Computed values

compound & space group & system & expt. & theory & remark & result \\
\hline
CsCl-type RbCl & - & - & RbCl (Fm-3m): highest zone-centre phonon 118 cm⁻¹ (film, far-infrared transmission) & SevenNet-l3i5 (machine-learned potential) & without LO-TO splitting & maximum zone-center phonon frequency (no LO-TO splitting) 86 cm^-1 \\
HgCdSTe & R3m & - & - & GGA-PBE & - & E_form -0.28 eV per atom \\
AlGaCu2O4 & P2/m & at the lattice parameters of Cu2InAlO4 & - & GGA-PBEsol & without LO-TO splitting & maximum zone-center phonon frequency (no LO-TO splitting) 656 cm^-1 \\
Pb2ZrTiO6 & P4mm & - & - & GGA-PBE & - & calculated energy band gap 2.38 eV \\
AgLi4I5 & I4/mmm & - & - & r²SCAN & - & effective mass of electrons 0.76 m_0 \\
CdZnTe2 & P3m1 & - & - & HSE & - & calculated minimum direct band gap 1.685 eV \\
WO3 & Pm-3m & +1% (001) biaxial strain & unstrained WO3 (P21/c): smallest direct gap 3.5 eV (direct optical gap, photoelectrochemical) & GW (G0W0 from PBE) & - & calculated minimum direct band gap 2.137 eV \\
Y2NBr3 & Ibam & - & - & GGA-PBEsol & - & V/N 23.5 Å^3/atom \\
Sn3PbBa2O9 & P4/mmm & pressure: 7.5 GPa & - & r²SCAN & doubtful & hole conductivity effective mass (directional harmonic mean) 1.437 m_0 \\
Hg2BaAs2 & I4/mmm & +1.2% [110] uniaxial strain & - & GGA-PBEsol & - & average DOS within approximately ±0.2 eV of the Fermi level 0.386 states/eV per atom; E_strained − E_unstrained 0.330 meV atom⁻¹; uniaxial stress (tension positive) 0.423 GPa \\
Ni2Pt3Mn3 & P4mm & at the lattice parameters of Mn3Co3Ni2 & - & GGA-PBE & - & average DOS within approximately ±0.2 eV of the Fermi level 0.901 states/eV per atom \\
Sn5CdO6 & Cm & -1.5% [100] uniaxial strain & - & PBE+D3(BJ) & - & longest O bond length in the first coordination shell 2.335 Å; mean ε_trans 0.228 % \\
ZnCdSSe & P3m1 & - & Cd0.5Zn0.5S0.5Se0.5 (wurtzite, P63mc): band gap 2.43 eV (film, 300 K, optical transmission) & r2SCAN+rVV10 & - & calculated energy band gap 1.24 eV \\
rhombohedral Bi2Se3 & R-3m & pressure: 6 GPa & - & PBE+D3 & - & minimum optical phonon frequency ω_min at the Γ point (imaginary modes negative) 55.21 cm^-1 \\
BaTiO3 & Amm2 & -1.6% biaxial strain in the (001) plane & - & PET-MAD-S 1.6 (machine-learned potential) & - & E_strained − E_unstrained 7.125 meV atom⁻¹; average in-plane normal stress (+ tensile, − compressive) -5.661 GPa \\
SnGeSi & P-3m1 & -1.5% [11-20] uniaxial strain & - & GFN1-xTB (tight binding) & - & V/N 25.8 Å^3/atom \\
Al2AsSb & P-4m2 & - & - & GGA-PBE & - & minimum optical phonon frequency ω_min at the Γ point (imaginary modes negative) 78.82 cm^-1 \\
AlIn3Sc2N6 & Pmm2 & pressure: 2 GPa & - & GGA-PBEsol & - & V/N 11.4 Å^3/atom \\
AlSc2YN4 & Cm & - & - & GGA-PBEsol & - & E_form -1.72 eV per atom \\
ZrCl4 & P2/c & -2% [100] uniaxial strain & unstrained ZrCl4 (P2/c): volume 27.82 Å³/atom (diffraction) & PBE+D3(BJ) & - & V/N 27.4 Å^3/atom \\
AlScLa2O6 & P4/mbm & - & - & vdW-DF-cx & doubtful: it includes the strain energy of another functional's geometry & E − E(I4/m ordering) 11.65 meV atom⁻¹ \\
Hg4S2SeTe & P3m1 & P3m1 order with 30% unlike pairs & - & Stillinger-Weber (force field) & - & energy measured from that of the P3m1 ordering with an unlike-pair fraction of 20% 0.160 meV atom⁻¹ \\
MoWS4 & P-6m2 & - & Mo0.5W0.5S2 (alloy, 2H, P63/mmc): smallest direct gap 1.94 eV (80 K, reflectance spectroscopy) & TPSS & - & calculated minimum direct band gap 1.548 eV \\
SnCdCu2O4 & C2/m & -1.5% (001) biaxial strain & - & MACE-MPA-0 (machine-learned potential) & - & V/N 14.5 Å^3/atom \\